First-principles data

According to PET-OMAD-S (machine-learned potential), ε-titanium(II) hydride (at 9 GPa) has a second-order elastic constant C44 of 29.69 GPa, a Poisson's ratio (Voigt–Reuss–Hill average) of 0.419, an aggregate compressional wave velocity V_P of 7.105 km s⁻¹, an isotropic aggregate V_S of 2.647 km s⁻¹ and a Debye temperature from elastic constants of 477.6 K. At the LDA level, antifluorite disodium selenide (Fm-3m) (+3% uniaxial strain along [001]) shows a volume per atom of 24.8 Å3/atom. In the lab, unstrained Na2Se (Fm-3m) shows a volume of 26.31 Å³/atom (diffraction).